{"formula": "Na2Zn3Te4", "sg": "P-43m", "case": "+1% biaxial strain in the (111) plane", "xc": "HSE06@PBE", "calculated E_g (direct) [eV]": 1.798}
{"formula": "In2Ga3Al3N8", "sg": "Pm", "case": "Pm order with 67% unlike pairs", "xc": "HSE06@PBE", "calculated E_g (direct) [eV]": 2.229}
{"formula": "BiNbS2Se2", "case": "nanosheet, +1.5% biaxial strain in its plane", "xc": "revPBE", "calculated E_g (direct) [eV]": 0.777}
{"formula": "CsCl-type caesium bromide", "sg": "Pm-3m", "observed": "band gap 7.3 eV", "xc": "DFT (LDA)", "calculated E_g (direct) [eV]": 4.498}
{"formula": "Na3Li3Sb2", "sg": "P3m1", "xc": "HSE06@PBE", "calculated E_g (direct) [eV]": 1.509}
{"formula": "Cs2RbI3", "sg": "I4/mmm", "xc": "HSE06@PBE", "calculated E_g (direct) [eV]": 4.861}
{"formula": "Ge3Si5", "sg": "Cm", "case": "at 2 GPa", "xc": "HSE06@PBE", "calculated E_g (direct) [eV]": 1.055}
{"formula": "t-zirconium(IV) oxide", "case": "+1% uniaxial strain along [110], other dimensions held", "observed": "ZrO2 (tetragonal, P42/nmc): smallest direct gap 5.87 eV (film, nanostructure, 5 nm layers in Al2O3 nanolaminate, Al2O3 absorption subtracted, optical transmission and reflection)", "xc": "DFT (r2SCAN)", "calculated E_g (direct) [eV]": 4.599}
{"formula": "ScYGaN3", "sg": "P3m1", "xc": "SCAN", "calculated E_g (direct) [eV]": 2.243}
{"formula": "GeSe", "case": "sheet, -0.8% biaxial strain in its plane", "xc": "HSE06@PBE", "calculated E_g (direct) [eV]": 1.170}
{"formula": "GeSb2STe3", "case": "nanosheet, +3% uniaxial strain in its plane, at right angles to a shortest lattice vector", "xc": "DFT-PBEsol", "calculated E_g (direct) [eV]": 0.367}
{"formula": "14H-carborundum", "sg": "P3m1", "observed": "SiC (3C, F-43m): smallest direct gap 6.0 eV (298 K)", "xc": "PBE0@PBE", "calculated E_g (direct) [eV]": 4.627}
{"formula": "Ge4S7Se", "sg": "R3m", "xc": "GW (G₀W₀@PBE)", "remark": "doubtful: the step to a band edge, which was taken from another method's bands, may not hold here", "calculated E_g (direct) [eV]": 0.772}
{"formula": "boron monoarsenide", "case": "nanosheet", "xc": "GFN1-xTB (tight binding)", "calculated E_g (direct) [eV]": 0.470}
{"formula": "InAlS3", "sg": "Cm", "case": "-3% uniaxial strain along [010], other dimensions held", "xc": "DFT (LDA)", "calculated E_g (direct) [eV]": 1.630}
{"formula": "wurtzite aluminum monophosphide", "sg": "P63mc", "observed": "AlP (F-43m): smallest direct gap 3.62 eV", "xc": "PBE0@PBE", "calculated E_g (direct) [eV]": 3.884}
{"formula": "Cd3Se2Te", "sg": "P3m1", "case": "+3% biaxial strain in the (0001) plane, other dimensions held", "xc": "B3LYP", "calculated E_g (direct) [eV]": 1.095}
{"formula": "lanthanum orthoniobate", "sg": "P-4m2", "case": "on the lattice of LuNbO4", "observed": "unstrained LaNbO4 (monoclinic fergusonite, C2/c): band gap 4.35 eV (powder, UV-vis diffuse reflectance)", "xc": "r2SCAN0", "calculated E_g (direct) [eV]": 3.476}
{"formula": "Sn2CO6", "sg": "C222", "case": "at 12 GPa", "xc": "HSE06@PBE", "calculated E_g (direct) [eV]": 3.152}
{"formula": "argutite (germanium(IV) oxide)", "case": "+1% biaxial strain in the (100) plane", "observed": "unstrained GeO2 (rutile, P42/mnm): band gap 4.68 eV (10 K, optical absorption)", "xc": "GW (G₀W₀@PBE)", "calculated E_g (direct) [eV]": 2.816}
{"formula": "berndtite (stannic sulfide)", "sg": "P-3m1", "case": "+2.25% shear strain between [11-20] and [0001]", "observed": "unstrained SnS2 (CdI2 type, P-3m1): smallest direct gap 2.88 eV (single crystal, forbidden direct transitions, optical absorption)", "xc": "HSE06@PBE", "calculated E_g (direct) [eV]": 2.584}
{"formula": "high quartz (silicon(IV) oxide)", "case": "-0.5% uniaxial strain along [0001]", "observed": "unstrained SiO2 (P42/mnm): optical gap 8.75 eV (single crystal, 290 K, optical absorption threshold)", "xc": "hybrid DFT (HSE06)", "calculated E_g (direct) [eV]": 7.740}
{"formula": "NaLiV2O4", "sg": "P-3m1", "xc": "hybrid DFT (HSE06)", "calculated E_g (direct) [eV]": 1.822}
{"formula": "W3MoSe4Te3S", "sg": "Pm", "case": "+3.38% shear strain between [100] and [010]", "xc": "PBE+D3(BJ)", "calculated E_g (direct) [eV]": 0.812}